First-principles data

1. Rb2N3I [P4/mbm], (100) facet, 9.3 Å thick: hybrid DFT (HSE06) ionization potential 5.93 eV
2. Cs2VF4 [I4/mmm], (100) surface, 4.2 Å film: HSE03 (remark: not the ground state) ionization potential 2.49 eV
3. InGa3N2Sb2 [Cm], (010) surface, 5.7 Å film: hybrid DFT (HSE06) ionization potential 5.29 eV
4. Rb2TiBr4I2 [C2/m], (001) surface, 12.4 Å film: DFT (PBEsol) ionization potential 5.79 eV
5. ordered In0.8Al0.2P0.8Sb0.2 [Imm2], (010) facet, 8.4 Å thick: hybrid DFT (HSE06) ionization potential 4.98 eV
6. CoPSe [Pbca], (001) surface, 16.6 Å film: WC ionization potential 4.81 eV
7. ordered Ge0.75Si0.25 [Pmc2_1], (010) facet, 13.7 Å layer with hydrogen surface passivation: hybrid DFT (HSE06) ionization potential 4.58 eV
8. K2Mg2Si2O7 [P-31m], (10-10) facet, 8.8 Å thick: sX-LDA ionization potential 5.36 eV
9. Hf3ZrS2Se6, sheet: DFT (PBEsol) ionization potential 5.60 eV
10. Rb2LiCrI6 [P-3m1], (10-10) facet, 13.6 Å thick: DFT (LDA) ionization potential 5.05 eV
11. RhTeCl [C2/m], free-standing 2D crystal, 2 monolayers: rVV10 ionization potential 5.44 eV
12. K2VBr6, (111) slab, ~12 Å thick, indexed on the ordered crystal's axes, outermost K replaced by Rb: hybrid DFT (HSE06) ionization potential 6.65 eV
13. SrMg2P2 [P-3m1], (11-20) surface, 8.6 Å film: DFT (PBEsol) ionization potential 4.31 eV
14. KSnFI2 [P2_1/m], free-standing 2D crystal, 2 monolayers: r²SCAN+rVV10 ionization potential 5.73 eV
15. SrHN [Pnma], (010) facet, 7.8 Å thick: hybrid DFT (HSE06) ionization potential 3.58 eV
16. MgCu2Se2 [R-3m], (11-20) surface, 7.8 Å film: DFT (PBEsol) ionization potential 4.82 eV
17. CuAsSe2, (100) slab, with a thickness of about 8 Å, orientation given in the ordered crystal's own axes: MS0 ionization potential 4.95 eV
18. ZrS2 [R-3m], sheet, 5 layers: rVV10 ionization potential 6.46 eV; vs measured: ZrS2 (P-3m1): ionisation energy 6.9 eV (single crystal, (001) face, photoemission threshold)
19. FrNa2AsS4 [I-42m], (100) surface, 10.8 Å film: HISS ionization potential 6.56 eV
20. In2Te3 [R-3c], (10-11) surface, 9.2 Å film: DFT (PBEsol) ionization potential 5.35 eV
21. Na3LiWO5 [P-1], (010) facet, 11.4 Å thick: DFT (PBEsol) ionization potential 4.42 eV
22. Cs2PbF6 [P-3m1], (11-20) facet, 12.8 Å thick: mBEEF ionization potential 8.59 eV
23. SnPt3S8 [P2/m], free-standing 2D crystal, 2 monolayers: DFT (LDA) ionization potential 6.31 eV
24. KAgSe [P4/nmm], (100) facet, 17.8 Å thick: r²SCAN+D3(BJ)-ATM ionization potential 3.64 eV
25. Na2PtS2 [Immm], (010) facet, 6.6 Å thick: DFT (LDA) ionization potential 4.81 eV
26. Zn3SSe2 [Cc], (010) facet, 17.6 Å thick: DFT (LDA) ionization potential 5.96 eV
27. YNbIr2Sb2 [Pmn2_1], (110) facet, 8.0 Å thick: DFT (LDA) ionization potential 3.72 eV
28. ordered Sc2S0.5Te2.5 [C2/m], (010) facet, 7.8 Å thick: DFT (PBEsol) ionization potential 4.66 eV
29. AcTlSe2 [R-3m], (11-20) facet, 9.0 Å thick: DFT (PBEsol) ionization potential 4.22 eV
30. InTaO3 [C2/m], (010) facet, 8.3 Å thick: hybrid DFT (HSE06) ionization potential 4.85 eV
31. ZrSnS4, neutral zirconium monovacancy (VZr) in a sheet, 36-atom supercell: DFT (LDA) (remark: doubtful) ionization potential 6.55 eV
32. MgNiO3 [R-3], (0001) facet, 18.0 Å thick: DFT (PBEsol) ionization potential 7.12 eV